| Crystal | Space group | System | Theory | Remark | Result | experiment |
|---|---|---|---|---|---|---|
| elemental ruthenium | - | (10-10) in-plane biaxial strain of +1.5% | r²SCAN | - | V/N 13.8 A^3/atom | unstrained Ru (P63/mmc): volume 13.57 Å³/atom (diffraction) |
| rock-salt vanadium(IV) carbide | - | - | GGA-PBEsol | doubtful | E_f -0.49 eV/atom | formation enthalpy -100.9 kJ/mol (NaCl type) |
| SnReS4 | P3m1, trigonal | - | rev-vdW-DF2 | - | DOS within ~0.2 eV of E_F 0.432 states/eV per atom; spin polarisation near the Fermi level 71.17 %; largest atomic spin magnetic moment 0.772 μB | - |
| TbCuIn | P-62m, hexagonal | (0001) in-plane biaxial strain of -2.25% | GGA-PBEsol | - | V/N 20.2 A^3/atom | - |
| paraelectric LiNbO3 | R-3c | +3% biaxial strain in the (0001) plane, other dimensions held | PET-OMat-S (machine-learned potential) | - | strain-induced change in total energy 17.96 meV atom⁻¹; average in-plane stress (tensile positive) 7.989 GPa | - |
| CoPt3AgCd3 | P4mm, tetragonal | - | GGA-PBE | - | V/N 17.1 A^3/atom | - |
| lead(II) titanate | P4mm, tetragonal | - | GGA-PBEsol | - | ρ_calc 8.041 g/cm3; mean NN distance 1.998 Å; length of lattice vector a 3.873 Å | density 7.94 g/cm³, a = 3.903, c = 4.152 Å (tetragonal perovskite) |
| GaAsP2S6 | P21, monoclinic | - | rev-vdW-DF2 | - | hole conductivity effective mass (directional harmonic mean) 0.672 m_0 | - |
| AlBN2 | P3m1, trigonal | shear strain of +0.75% between the [1-100] and [11-20] directions | HSE06@PBE | - | calculated E_gap 5.56 eV | - |
| ordered MgS0.875Se0.125 | P3m1, trigonal | -1% axial strain in the [0001] direction | GGA-PBEsol | - | ⟨ε_⊥⟩ 0.302 % | - |
| ordered ZnSe0.5S0.5 | P-4m2, tetragonal | (001) in-plane biaxial strain of +2% | GGA-PBEsol | - | wavenumber of the lowest-lying optical phonon at the Brillouin zone centre (negative if imaginary) 80.72 cm^-1 | - |
| ordered BaZr0.5Ti0.5O3 | Fm-3m, cubic | - | GGA-PBEsol | - | ΔE relative to Pmm2 -10.39 meV atom⁻¹ | - |